orthorhombic Ti3Ru4Cu (space group Pmmm) by GGA-PBEsol (remark: without LO-TO splitting) => top optical phonon 300 cm-1
cubic Ta2WRu (space group F-43m) by GGA-PBEsol (remark: without LO-TO splitting) => top optical phonon 197 cm-1
NiCo2Cd3 (space group P4/mmm), on the lattice of NiCo2Al3 by HSE (remark: doubtful; without LO-TO splitting) => top optical phonon 351 cm-1
rhombohedral Sn3Si4C3 (space group R3m), (0001) plane strained biaxially by +1% by GGA-PBEsol (remark: without LO-TO splitting) => top optical phonon 834 cm-1
K2BaSnI6 (space group R3), +0.8% uniaxial strain along [11-20] by GGA-PBEsol (remark: without LO-TO splitting) => top optical phonon 108 cm-1
KMgSb (space group P63/mmc) by r²SCAN (remark: without LO-TO splitting) => top optical phonon 275 cm-1
GeSi2 (space group C2/m) by r²SCAN (remark: without LO-TO splitting) => top optical phonon 508 cm-1
cubic BAs (space group F-43m), +1.5% uniaxial strain along [001] by PET-MAD-S 1.6 (machine-learned potential) (remark: without LO-TO splitting) => top optical phonon 670 cm-1; vs observed: unstrained BAs (zinc blende, F-43m): highest zone-centre phonon = 698 cm⁻¹ (single crystal, 294 K, Raman spectroscopy)
orthorhombic ordered Mg0.5Cd0.25Hg0.25S0.5Se0.5 (space group Pmm2), (010) plane strained biaxially by +3% by GGA-PBEsol (remark: without LO-TO splitting) => top optical phonon 304 cm-1
Ga2Al3P3Sb2 (space group R3m), on the lattice of Ga2Al3P3As2 by SevenNet-l3i5 (machine-learned potential) (remark: without LO-TO splitting) => top optical phonon 424 cm-1
Cu3SbS2Te2 (space group Cmm2), on the lattice of Cu3VS2Te2 by GGA-PBEsol (remark: without LO-TO splitting) => top optical phonon 276 cm-1
monoclinic cadmium diphosphate (space group C2/m), in the unit cell of Co2P2O7 by MACE-MPA-0 (machine-learned potential) (remark: without LO-TO splitting) => top optical phonon 1177 cm-1
trigonal NbSn3S8 (space group P-3m1), at 0.5 GPa by DFT-LDA (remark: without LO-TO splitting) => top optical phonon 341 cm-1
CaLa2Ga3 (space group P4/mmm), +2.4% uniaxial strain along [001], other dimensions held by r²SCAN (remark: without LO-TO splitting) => top optical phonon 172 cm-1
rhombohedral CaNi2Cd (space group R-3m) by GGA-PBEsol (remark: without LO-TO splitting) => top optical phonon 249 cm-1
orthorhombic BaCu2GeSe4 (space group I222), (001) plane strained biaxially by +1.5% by r²SCAN (remark: without LO-TO splitting) => top optical phonon 271 cm-1